MS1 gives the magnesium iridium selenide MgIr2Se6 (space group Cmmm, No. 65) (remark: doubtful: it includes the strain energy of another functional's geometry) a ΔHf of -0.1 eV/atom.

DFT (PBEsol) gives the thallium sodium zinc oxide TlNaZn3O4 (space group Cm, No. 8) a ΔHf of -1.3 eV/atom.

PET-MAD-S 1.6 (machine-learned potential) predicts that the cadmium mercury titanium selenide CdHgTiSe4 (space group I-4, No. 82) has a ΔHf of -0.7 eV/atom.

r2SCAN meta-GGA predicts that CdIrLi2 intermetallic (space group I4/mmm, No. 139) has a calculated bandgap energy of 0.0 eV.

PBEsol+SOC predicts that cubic perovskite BaRuO3 (space group Pm-3m) has a N(E) within ~0.2 eV of EF of 0.612 states/eV per atom, a highest spin magnetic moment among all atomic sites of 1.050 Bohr magnetons and a highest atom-resolved orbital moment mL in absolute value of 0.009 Bohr magnetons.

vdW-DF predicts that Ir2Rh3Ag (space group P3m1) has a N(E) within ~0.2 eV of EF of 1.305 states/eV per atom.

BEEF-vdW predicts that Ta6PdPt intermetallic (space group Pm-3, No. 200) (-0.8% [111] uniaxial strain) has a V/N of 18 A^3/atom.

DFT (PBEsol) predicts that the gallium fluoride Ga2F3 (space group C2/m, No. 12) (remark: doubtful) has a directional harmonic mean hole mass ⟨1/mh*⟩⁻¹ of 2.135 m_e.

r2SCAN meta-GGA predicts that BeCd6Se7 (space group R3) has a C13 of 37.69 GPa, a C33 of 91.38 GPa, a C44 of 16.03 GPa, an isotropic Poisson ratio (VRH) of 0.349, a polycrystalline longitudinal sound velocity of 3.812 km/s and a polycrystalline transverse sound velocity of 1.836 km/s.

HSE06+D3(BJ) gives the manganese iron selenide MnFeSe2 (space group P-4m2, No. 115) a N(E) within ~0.2 eV of EF of 0.271 states/eV per atom, a spin polarization around the Fermi energy of 60.27 % and a highest spin magnetic moment among all atomic sites of 3.938 Bohr magnetons.

r2SCAN meta-GGA gives the cadmium mercury selenide CdHgSe2 (space group P4/mmm, No. 123) a C13 of 51.50 GPa, a C33 of 103.0 GPa, a C44 of 24.86 GPa, an isotropic Poisson ratio (VRH) of 0.337, a polycrystalline longitudinal sound velocity of 3.496 km/s and a polycrystalline transverse sound velocity of 1.735 km/s.

DFT (PBEsol) predicts that iron tetraboride (space group Pnnm, No. 58) (+2% [010] uniaxial strain) has a V/N of 7 A^3/atom. Experiment gives unstrained FeB4 (Pnnm) a volume of 7.28 Å³/atom (diffraction).

PET-OMat-S (machine-learned potential) gives K2ThCu2S4 (space group C2/m) a V/N of 23 A^3/atom.

GFN1-xTB (tight binding) gives bismuth diselenide (space group P-1, No. 2) (external pressure of 3 GPa) a V/N of 23 A^3/atom.

TASK predicts that rhombohedral graphite (carbon) (-2% [0001] uniaxial strain) has a reflectance at 589 nm of 26.53 %, a refractive index n (λ = 589 nm) of 2.448, an extinction coefficient κ (λ = 589 nm) of 1.200, a refractive index n (λ = 193 nm) of 0.814 and an extinction coefficient κ (λ = 193 nm) of 0.920. Experimentally, unstrained C (diamond, Fd-3m) has a refractive index of 2.41 (red light).

PBE+U gives the sodium chromium oxide NaCr3O6 (space group Cc, No. 9) a highest spin magnetic moment among all atomic sites of 2.930 Bohr magnetons.

AM05 gives the cesium rhenium oxide Cs3ReO4 (space group Imm2, No. 44) (remark: doubtful: it includes the strain energy of another functional's geometry) a ΔHf of -1.6 eV/atom.

DFT (PBEsol) gives Ir3PtCu intermetallic (space group R3m, No. 160) (external pressure of 2.5 GPa) a N(E) within ~0.2 eV of EF of 1.106 states/eV per atom.

r2SCAN meta-GGA gives BaMnAlIn2 intermetallic (space group P4/mmm, No. 123) a V/N of 25 A^3/atom.

PET-OMat-S (machine-learned potential) gives Hf3B2N (space group P-3m1, No. 164) (+2.4% [0001] uniaxial strain) an E(ε) − E(0) of 5.363 meV/atom and a uniaxial stress (tension positive) of 5.406 GPa.

vdW-DF-C09 predicts that MoIr7 intermetallic (space group P-6m2, No. 187) (constrained to the MoCo7 lattice) (remark: doubtful) has a N(E) within ~0.2 eV of EF of 0.646 states/eV per atom.

HSE06 hybrid DFT predicts that Hf2NbMo3 intermetallic (space group R-3m, No. 166) (+1% biaxial strain parallel to (0001)) has a N(E) within ~0.2 eV of EF of 0.458 states/eV per atom, an E(ε) − E(0) of 3.792 meV/atom and an average of the two in-plane principal stresses (tension taken as positive) of 3.237 GPa.

PET-OMat-S (machine-learned potential) predicts that Cu7Ru (space group Fm-3m) has a ΔHf of 0.1 eV/atom.

mTASK predicts that cubic inverse perovskite Ca3GeO has a calculated bandgap energy of 0.8 eV. Measurements on Ca3GeO (Imma) find a band gap of 0.8 eV (powder, diffuse reflectance).